Calculated properties

According to DFT (PBEsol), Mg2CuO3 in Immm has a formation energy of -1.84 eV/atom.
At the PET-OMAD-S (machine-learned potential) level, trigonal HfWTaC<sub>3</sub> in No. 156 shows an elastic constant C44 of 212.8 GPa, a Poisson's ratio (Hill average) of 0.264, a longitudinal speed of sound in a polycrystal of 5.998 km/s, a transverse speed of sound in a polycrystal of 3.395 km/s and an elastic Debye temperature of 504.4 K.
According to DFT (PBEsol), Au2PdIn3Sn6 in Cm (+1.5% biaxial strain in the (100) plane) has a density of states within about 0.4 eV of the Fermi level of 0.432 states/eV per atom, an energy relative to the unstrained cell of 2.009 meV/atom and a mean in-plane stress, positive in tension of 0.851 GPa.
According to DFT (PBE), hexagonal Zr<sub>3</sub>Si<sub>3</sub>N<sub>8</sub> in No. 174 (on the lattice of Ge3Si3N8) has a mean distance to the nearest neighbour of 1.786 Å and a mean distance from the Zr site to its 4 nearest neighbours of 2.035 Å.
According to vdW-DF-C09, orthorhombic ordered Sn<sub>0.5</sub>Ge<sub>0.5</sub>Se<sub>0.5</sub>Te<sub>0.5</sub> in No. 31 (+1.5% biaxial strain in the (010) plane) has a calculated smallest direct gap of 0.583 eV.
According to DFT (PBEsol), tetragonal Mn<sub>6</sub>RuPtN<sub>2</sub> in No. 123 (remark: doubtful) has a density of states within about 0.2 eV of the Fermi level of 0.906 states/eV per atom, a spin polarisation near the Fermi level of 28.26 % and a largest spin moment on one atom of 3.089 μB.
According to HSE06+D3(BJ), monoclinic CaCuF<sub>3</sub> in No. 10 has a calculated smallest direct gap of 4.557 eV.
At the DFT (PBE) level, monoclinic TaNbO<sub>5</sub> in No. 11 (+2.25% shear strain between [010] and [100]) shows a calculated smallest direct gap of 2.941 eV.
According to GFN1-xTB (tight binding), orthorhombic ordered Sn<sub>0.5</sub>Ge<sub>0.5</sub> in No. 53 (-0.5% biaxial strain in the (001) plane) has a volume of 28.2 Å³/atom.
At the GFN1-xTB (tight binding) level, In4AlP5 in R3m shows a volume of 25.4 Å³/atom.
At the rev-vdW-DF2 level, AlB5As6 in Pm (+3% biaxial strain in the (100) plane, other dimensions held) shows an energy relative to the unstrained cell of 23.70 meV/atom and a mean in-plane stress, positive in tension of 7.724 GPa.
At the RPBE level, tetragonal thallium tetrafluoroaluminate (TlAlF<sub>4</sub>) in No. 123 shows a volume of 15.6 Å³/atom. Experiment gives it a volume of 13.87 Å³/atom (diffraction).
At the vdW-DF level, tetragonal ordered Hf<sub>0.5</sub>Zr<sub>0.5</sub>N in No. 123 shows a bulk modulus of 236 GPa.
At the r2SCAN+D3(BJ) level, InI in Cmcm (-1.6% uniaxial strain along [010]) shows a calculated smallest direct gap of 1.570 eV.
According to PET-OMat-S (machine-learned potential), Fe5Co3Pd2 in P4/mmm has a bulk modulus of 172 GPa.
At the DFT (PBEsol) level, trigonal TaRuN<sub>2</sub> in No. 156 shows a volume of 12.2 Å³/atom.
According to GW (G0W0 from PBE), Ga5AlP6 in P3m1 has a calculated smallest direct gap of 2.512 eV.
At the DFT (PBEsol) level, CaMnNiP2 in I-4m2, tetragonal shows a density of 5.044 g/cm³, a mean distance to the nearest neighbour of 2.379 Å, a lattice constant a of 3.779 Å, a lattice constant c of 9.944 Å and a mean distance from the Ni site to its 4 nearest neighbours of 2.230 Å.
At the DFT (PBE) level, orthorhombic Si<sub>3</sub>GeSn<sub>2</sub> in No. 44 (-2% biaxial strain in the (001) plane) shows a density of states within about 0.2 eV of the Fermi level of 0.151 states/eV per atom, an energy relative to the unstrained cell of 7.488 meV/atom and a mean in-plane stress, positive in tension of -2.178 GPa.
At the DFT (PBE) level, orthorhombic Ca<sub>5</sub>V<sub>2</sub>Bi<sub>6</sub> in No. 55 shows a volume of 31.5 Å³/atom.
At the DFT (PBE) level, BaPbSn2O6 in Amm2 shows a hole mass (harmonic mean over directions) of 1.574 m_e.
According to DFT (PBEsol), monoclinic Zn<sub>6</sub>S<sub>2</sub>Se<sub>3</sub>Te in No. 8 (-2.4% uniaxial strain along [010]) has a volume of 21.9 Å³/atom.
According to DFT-LDA, WMo5 in P4/mmm (-0.8% uniaxial strain along [001]) has a volume of 15.2 Å³/atom.
According to DFT (PBE), orthorhombic MoRe in No. 35 (at 9 GPa) has a lattice constant a of 3.107 Å, a lattice constant b of 4.386 Å, a lattice constant c of 13.20 Å, a density of 15.63 g/cm³, a mean distance to the nearest neighbour of 2.685 Å and a shortest distance from Mo to its first shell of neighbours of 2.687 Å.
According to DFT (PBE), β-NaFeO2-type zinc germanium nitride has a calculated smallest direct gap of 1.794 eV. Measurements on it find a band gap of 3.3 eV (orthorhombic).
According to optB88-vdW, hexagonal WReS<sub>4</sub> in No. 187 (at 4.5 GPa) has a net magnetic moment of 0.00 μB/atom.
According to PET-OMAD-S (machine-learned potential), rock-salt indium nitride (on the lattice of ScN) has a shear modulus (Hill average) of 134.3 GPa, a Young's modulus (Hill average) of 350.4 GPa, an elastic constant C11 of 498.6 GPa, an elastic constant C12 of 199.5 GPa, an elastic constant C44 of 124.9 GPa and a Poisson's ratio (Hill average) of 0.305.
At the HSE06@PBE level, cubic spinel zinc gallate (+1% uniaxial strain along [111]) shows a calculated smallest direct gap of 4.392 eV.
At the rev-vdW-DF2 level, trigonal Zr<sub>3</sub>SSe<sub>5</sub> in No. 156 shows a density of 5.238 g/cm³, a mean distance to the nearest neighbour of 2.667 Å, a lattice constant a of 3.747 Å, a lattice constant c of 18.27 Å and a mean distance from the Zr site to its 6 nearest neighbours of 2.675 Å.
According to DFT (PBEsol), Rb5PI2 in P4/mmm has a formation energy of -0.76 eV/atom.
According to DFT (PBE), orthorhombic NiCoF<sub>2</sub>Cl<sub>2</sub> in No. 65 has a volume of 15.2 Å³/atom.
According to SCAN, trigonal CaZn<sub>2</sub>P<sub>2</sub> in No. 164 (+1% biaxial strain in the (0001) plane) has a volume of 19.1 Å³/atom. As measured, unstrained CaZn2P2 (P-3m1) has a volume of 19.31 Å³/atom (diffraction).